| Formula | Symmetry | System | Method | Remark | Volume per atom [Å^3/atom] | measured |
|---|---|---|---|---|---|---|
| cubic CaTiO₃ | - | - | PET-OMATPES (a learned potential that was trained on r²SCAN), at its own relaxed structure and not DFT's | - | 11 | CaTiO3 (Pnma): volume 11.18 Å³/atom (diffraction) |
| RhSn₂ | I4/mcm | - | rev-vdW-DF2 | - | 20 | volume 19.25 Å³/atom (diffraction) |
| KZn4(BO3)3 | P2/c | - | RPBE | - | 14 | volume 12.70 Å³/atom (diffraction) |
| rock salt KF | - | - | r²SCAN0 | - | 19 | volume 19.11 Å³/atom (diffraction) |
| CdI2-type TiTe₂ | - | - | HSE | - | 29 | volume 26.76 Å³/atom (diffraction) |
| wurtzite CdS | P6₃mc | - | r²SCAN+D3 | - | 25 | volume 25.12 Å³/atom (diffraction) |
| K₂WO₄ | C2/m | - | PBE+D3 | - | 18 | volume 18.36 Å³/atom (diffraction) |
| chalcopyrite CuGaSe2 | I-42d | - | B3LYP | - | 23 | volume 21.76 Å³/atom (293 K, diffraction) |
| KI | Fm-3m | - | r²SCAN0 | - | 45 | volume 43.78 Å³/atom (diffraction) |
| MoOCl₂ | C2/m | - | r²SCAN | - | 20 | - |
| FeGe₂ | I4/mcm | - | BLYP | - | 16 | - |
| long-period superstructure ε-Cu₃Sn | - | - | r²SCAN+D4 | - | 14 | volume 14.29 Å³/atom (293 K, diffraction) |
| delafossite CuGaO2 | R-3m | - | vdW-DF2 | - | 12 | volume 11.32 Å³/atom (diffraction) |
| rock salt RbF | Fm3̄m | - | r²SCAN+D4 | - | 22 | volume 22.43 Å³/atom (diffraction) |
| YNi₂B₂C | I4/mmm | - | r²SCAN0 | - | 11 | - |
| wurtzite ZnS | P6₃mc | - | LAK | - | 20 | volume 19.81 Å³/atom (diffraction) |
| russellite Bi₂WO₆ | - | - | HSE06+D3 | - | 13 | volume 13.53 Å³/atom (296 K, diffraction) |
| rock-salt CaTe | Fm-3m | on the r2SCAN+rVV10 structure | AFQMC | in a supercell of 8 atoms, carried to the infinite crystal by the RPA | 32 | volume 31.93 Å³/atom (diffraction) |
| perovskite RbMnF₃ | Pm3̄m | - | revPBE | - | 17 | - |
| antifluorite K₂O | - | - | GGA-PBE | - | 23 | volume 22.22 Å³/atom (diffraction) |
| α-Na₂B₄O₇ | - | - | DFT-LDA | - | 11 | volume 11.34 Å³/atom (298 K, diffraction) |
| wurtzite AlN | P63mc | - | PBE+D3 | - | 10 | volume 10.43 Å³/atom (diffraction) |
| HfRh3 | Pm-3m | - | r²SCAN | - | 15 | volume 14.96 Å³/atom (diffraction) |
| Cd4P2I3 | Pbca | - | LAK | - | 31 | volume 28.83 Å³/atom (diffraction) |